ThHfPt2 in P21/m, monoclinic | r2SCAN | volume 21.5 A^3/atom
Zr2N in P-3m1, trigonal, no spin | rev-vdW-DF2 | volume 16.2 A^3/atom
Rb2NiAs2 in Cmcm, orthorhombic | PBE | volume 30.1 A^3/atom
(H3O)Cl3 in Cm, monoclinic | rev-vdW-DF2 | volume 16.4 A^3/atom
TiNiH in P4/mmm, tetragonal | r2SCAN | volume 9.6 A^3/atom
NaYSi2O4(OH)4 in C2, monoclinic | r2SCAN+rVV10 | volume 9.3 A^3/atom
YMnGe in Pnma, orthorhombic | r2SCAN | volume 20.0 A^3/atom; vs observed: volume 19.69 Å³/atom (diffraction)
Lu3CuSiS7 in P63, hexagonal | r2SCANh | volume 19.4 A^3/atom
Rb2SnI in I-42m, tetragonal | r2SCAN+rVV10 | volume 50.5 A^3/atom
FeCoIr2 in P4/mmm, tetragonal | r2SCAN+rVV10 | volume 12.9 A^3/atom
AlVO4 in P2/c, monoclinic, no spin | r2SCAN | volume 9.1 A^3/atom
AlHSe in Pnnm, orthorhombic | r2SCAN+rVV10 | volume 18.8 A^3/atom